Calculated properties

With LDA, we obtain for SrCaZr2O6 (P4/mmm) a theoretical band gap of 3.09 eV.
With MACE-MPA-0 (machine-learned potential), we obtain for Pb5Ge2Si5 (P3m1) (under an applied pressure of 4 GPa) a volume per atom of 25.8 Å³/atom.
With PBE+D3(BJ), we obtain for ZrSnSe4 (P2/m) an a of 5.980 Å, a b lattice parameter of 3.768 Å, a c lattice constant of 6.708 Å, a volumetric mass density of 5.780 g/cc, a ⟨d_NN⟩ of 2.697 Å and an angle between the a and c axes of the conventional cell of 92.15 deg.
Experiment gives unstrained CeO2 (cubic fluorite, Fm-3m) a smallest direct gap of 3.27 eV (powder, UV-vis absorption). With r²SCAN, we obtain for cubic CeO2 (+3% shear deformation between [110] and [001]) a theoretical minimum direct energy gap of 2.252 eV.
As measured, CaSnO3 (Pnma) at ambient pressure has a band gap of 4.4 eV (powder, diffuse reflectance). Calculations on cubic CaSnO3 (under an applied pressure of 2.5 GPa) with BLYP yield a theoretical band gap of 1.31 eV.
With PBEsol, we obtain for Pb4SeSTe2 (P4/mmm) an enthalpy of formation of -0.39 eV atom⁻¹.
Calculations on CaLaNi2O6 (Fm-3m) with MACE-MPA-0 (machine-learned potential) yield a volume per atom of 11.3 Å³/atom.
With vdW-DF2, we obtain for NbPCl (P3m1) an enthalpy of formation of -0.76 eV atom⁻¹.
With rev-vdW-DF2, we obtain for Sr2Pb2O3S (Fmm2) (biaxially strained by -0.8% in the (001) plane) a theoretical minimum direct energy gap of 0.758 eV.
With PBEsol, we obtain for PtPd2NiSi4 (Pm) (biaxially strained by -1.5% in the (001) plane) an a of 5.362 Å, a b lattice parameter of 3.413 Å, a c lattice constant of 6.016 Å, a volumetric mass density of 8.734 g/cc, a ⟨d_NN⟩ of 2.365 Å and a shortest Ni nearest-neighbour distance of 2.337 Å.
Calculations on Ba2TaSnO6 (P4/mmm) (biaxially strained by +1.2% in the (100) plane) with PBEsol yield an average DOS within approximately ±0.2 eV of the Fermi level of 0.097 states/eV per atom, a strain energy of 3.449 meV per atom and a direction-averaged in-plane stress σ_ip (positive for tension) of 3.397 GPa.
Calculations on Ni3GeSi2 (Pm) with PBEsol yield an average DOS within approximately ±0.4 eV of the Fermi level of 0.312 states/eV per atom.
Calculations on MgTl2C2 (P-3m1) with r²SCAN yield a theoretical band gap of 0.00 eV.
With PBEsol, we obtain for Ni3B (Pnma) (uniaxial strain ε = +1.2% along [010]) an average DOS within approximately ±0.4 eV of the Fermi level of 0.881 states/eV per atom, a strain energy of 0.903 meV per atom and a uniaxial normal stress (compression negative) of 2.567 GPa.
Calculations on CaZrCo10 (P6/mmm) with PBE yield a volume per atom of 13.4 Å³/atom.
Measurements on SnSe (Pnma) find a shear modulus of 9.7 GPa (ultrasonic pulse echo). Measurements on SnSe (α, Pnma) find a Young's modulus of 39 GPa and a Poisson's ratio of 0.22. With r²SCAN, we obtain for rock-salt SnSe a Voigt–Reuss–Hill shear modulus of 32.44 GPa, a VRH Young's modulus of 81.19 GPa, an elastic tensor component C11 of 139.1 GPa, an elastic tensor component C12 of 12.01 GPa, an elastic tensor component C44 of 19.95 GPa and a Poisson's ratio from the Hill-averaged bulk and shear moduli of 0.251.